With PBEsol, we obtain for the (10-10) face of hexagonal BaBiLi in P-62m (7.3 Å thick) a calculated minimum direct energy gap of 0.409 eV.
With r2SCAN, we obtain for a Fe-on-Ru substitution (Fe$_\text{Ru}$) in orthorhombic CoNiRu$_2$ in Pmmm (12.5% Fe-doped) an electronic density of states near the Fermi level (within about 0.4 eV) of 1.131 states/eV per atom, an electron spin polarization in an energy window around E$_F$ of -4.38 %, a net spin magnetisation per cell of 12.67 μ_B and a highest spin moment of any atom of 3.115 μ_B.
Calculations on orthorhombic antimony telluride in Pnma with MACE-MPA-0+D3(BJ) (machine-learned potential) yield a B$_0$ of 24 GPa. As measured, Sb2Te3 (alpha, rhombohedral, R-3m) has a bulk modulus of 36.1 GPa (powder, equation of state from earlier experiments).
Calculations on the (100) surface of ε-Ag3Sn in Pmmn (9.5 Å film) with PBEsol yield an average nearest-neighbor distance of 2.902 Å, a slab thickness between the outermost nuclei of 7.288 Å and a closest atom–atom distance of 2.881 Å.